Simulation summary

| Crystal | Symmetry | Case | Method | Result | expt. |
|---|---|---|---|---|---|
| Ni$_{16}$Sn$_{15}$AsO$_{48}$ | R3, no. 146 | - | r2SCAN+U | bulk modulus 182 GPa | - |
| cubic N2O4 | Im-3 | - | r2SCAN+rVV10 | volume 12.2 Å³/atom | volume = 12.94 Å³/atom (100 K, diffraction) |
| LiCuO | I4/mmm, no. 139 | - | r2SCAN | density 4.25 g/cm³; energy above competing phases -8 meV/atom; cohesive energy 4.06 eV/atom | - |
| MgCdS2 | P-4m2 | N on S's site | r2SCAN, against HSE06's band edges | defect's donor level, below the conduction-band bottom 2.65 eV; defect's acceptor level, above the valence-band top 0.99 eV; defect's deepest level, from the nearer band edge 0.99 eV | - |
| Y$_2$Ni$_2$Ag | Cmmm, no. 65 | - | r2SCAN | volume 19.5 Å³/atom | - |
| Cu$_8$Ge$_3$ | C2/m, no. 12 | - | r2SCAN | shear modulus 40 GPa; Young's modulus 109 GPa | - |
| zinc-blende CdSe | - | Mg interstitial (Mg$_{i}$) | the study of a defect (r2SCAN, against HSE06's band edges) | defect's formation energy in mid-gap, under the growth that favours it 0.04 eV; interstitial's formation energy in mid-gap, from its element -1.38 eV | - |
| Sr$_3$Cu$_4$Ge$_4$ | Immm, no. 71 | (121) slab | r2SCAN | work function 3.31 eV | - |
| Mn3Si | Fm-3m | - | r2SCAN | density 7.12 g/cm³; energy above competing phases 80 meV/atom; cohesive energy 3.79 eV/atom; states at Fermi level 0.52 per eV per atom | density = 6.6 g/cm³ (cubic, theoretical density) |
| Y$_3$Cu$_4$Si$_4$ | Immm, no. 71 | - | r2SCAN, from the Fermi surface | mean plasma frequency 3.14 eV | - |
| BaSn$_3$ | P6$_3$/mmc, no. 194 | (0001) slab | r2SCAN | surface energy 0.35 J/m2 | - |
| NaSbSe$_2$ | R-3m, no. 166 | - | a fit to the RPA's screening (on r2SCAN's bands) | inverse range of the screening 1.15 Å⁻¹ | - |
| HfMnAs | Pnma, no. 62 | (013) slab | r2SCAN+rVV10 | work function 3.92 eV | - |
| SrSc$_4$Si$_5$O$_{17}$ | P2$_1$/m, no. 11 | - | r2SCAN+rVV10 | density 3.56 g/cm³; energy above competing phases 0 meV/atom; cohesive energy 6.84 eV/atom | - |
| TiNi2Cu | Pmmn | - | RPBE | adsorption energy of O by RPBE -0.90 eV | - |
| chalcopyrite-type ZnSiP$_2$ | - | - | the study of doping limits (r2SCAN+rVV10, against HSE06's band edges) | p-type doping limit above the valence-band top -0.07 eV; n-type doping limit below the conduction-band bottom -0.07 eV; lower doping limit -0.07 eV | - |
| GdThTe$_6$ | Amm2, no. 38 | - | HSE06 | calculated band gap 0.00 eV | - |
| ZnNiAl$_4$O$_8$ | F-43m, no. 216 | - | r2SCAN+U | energy of a vacancy of O in a face 5.19 eV | - |
| Ca$_4$Zr$_4$Ge$_7$SiO$_{28}$ | P1, no. 1 | - | HSE06 | calculated band gap 6.08 eV | - |
| Ni$_5$GeO$_4$(BO$_3$)$_2$ | Pnma, no. 62 | - | r2SCAN+U | density 5.46 g/cm³; energy above competing phases -25 meV/atom | - |
| BaCa$_7$Zr$_{12}$O$_{32}$ | Cm, no. 8 | - | r2SCAN | calculated band gap 4.32 eV | - |
| CuMnInSe$_3$ | Cm, no. 8 | - | r2SCAN+rVV10 | formation energy -0.64 eV/atom | - |
| Ag$_8$IrV$_7$F$_{48}$ | P-1, no. 2 | - | r2SCAN | bulk modulus 17 GPa | - |
| delta-LiAlO$_2$ | - | - | HSE06 | calculated band gap 8.11 eV | - |
| PbTiO$_3$ | Amm2, no. 38 | - | r2SCAN+rVV10 | volume 12.4 Å³/atom | PbTiO3 (P4mm): volume = 12.66 Å³/atom (90 K, diffraction) |
| MnRhAl2 | P4/mmm | - | r2SCAN+rVV10 | net magnetic moment 0.64 μB/atom | - |
| BaCaPrBiO$_6$ | P-1, no. 2 | - | r2SCAN | formation energy -2.54 eV/atom | - |
| Ca$_4$GeSiO$_8$ | F-43m, no. 216 | (100) slab | r2SCAN | surface energy 1.11 J/m2 | - |
| Hf$_{15}$OsGe$_{16}$ | Cm, no. 8 | - | r2SCAN | net magnetic moment 0.00 μB/atom | - |
| Ba2NF | R-3m | - | r2SCAN+rVV10 | formation energy -2.03 eV/atom | - |
| Cd2TeSe | I-42d | - | r2SCAN+rVV10 | formation energy -0.62 eV/atom | - |
| CuAlP$_2$S$_6$ | P2$_1$/c, no. 14 | - | HSE06 | calculated least direct gap 3.49 eV | - |